According to PBE+D3(BJ), a S_Te center (next to 3 W) in WMoSe2Te2 (No. 156) (sublattice concentration 1/8) has a cell parameter a of 3.363 Å, a unit-cell parameter c of 13.24 Å, an average nearest-neighbor distance at the 3-coordinate dopant site of 2.413 Å and a volume change per atom of -1.514 %.
According to r²SCAN+D3(BJ)-ATM, cubic zirconium mononitride has a calculated band-gap energy of 0.00 eV. Experimentally, it has a band gap of 0 eV (a metal, no gap).
At the PBEsol level, Mn4Cu (No. 166) shows a formation energy of 0.07 eV/atom.
According to r²SCAN, orthorhombic rhodium germanide(001) (film thickness 12.9 Å) has a D(E) averaged from about 0.2 eV below to about 0.2 eV above E_F of 0.385 states/eV per atom.
According to AM05, TaMo4 (No. 87) (remark: doubtful: it includes the strain energy of another functional's geometry) has a formation energy of -0.10 eV/atom.
According to r²SCAN, KO3Cl phase II(11-20) (No. 160) (film thickness 14.3 Å) has a conduction band minimum below the vacuum level of 0.93 eV.
According to HSEsol, Bi3SbSe2Te4 (No. 8) has a calculated band-gap energy of 0.53 eV.
At the PBEsol level, RbZnCl3 (No. 194) shows an atomic volume of 25.1 Å^3/atom.
At the PBEsol level, a (0001) film of Ni (about 10 Å thick, with Cu for the outermost Ni) shows a D(E) averaged from about 0.2 eV below to about 0.2 eV above E_F of 1.302 states/eV per atom, a spin polarization around the Fermi energy of -70.56 % and a maximum site-projected spin moment of 0.652 μ_B.
According to HSE06@PBE, the (11-20) surface of wurtzite ZnS (P63mc) (5.7 Å film) has a calculated band-gap energy of 3.98 eV. Experimentally, bulk ZnS (2H, P63mc) has a band gap of 3.91 eV (2 K, gap at Gamma).
At the PBE level, AlGa2PAs2(100) (No. 44) (film thickness 8.0 Å) shows a ⟨d_NN⟩ of 2.397 Å, a film thickness t from the outermost nuclear positions of 6.584 Å and a shortest interatomic distance of 2.351 Å.
According to SCAN, a neutral Li interstitial in BP (Imm2) (under -1.2% of biaxial strain in the (110) plane, 32-atom cell, B-rich) (remark: doubtful: it includes the strain energy of another functional's geometry) has a formation energy E_f of 2.13 eV.
According to PBEsol, GaAlP2(11-20) (No. 160) (film thickness 5.8 Å) has a VBM depth below vacuum of 5.58 eV.
According to PBE, a neutral v_Sn center in fcc tin (supercell size: 27 atoms, reference: pure elements) (remark: doubtful) has a formation energy E_f of 0.24 eV. Measurements on Sn (I41/amd) find a vacancy formation energy of 0.51 eV (assignment to single vacancy uncertain).
According to revPBE, a 2D form of Ge3AsP2 has a mixing energy relative to isostructural GeP and GeAs sheets of 5.468 meV/atom.
At the PBE level, TaMoN2 (P-3m1) shows a D(E) averaged from about 0.2 eV below to about 0.2 eV above E_F of 0.402 states/eV per atom and an average v_F of 6.009 10⁵ m/s.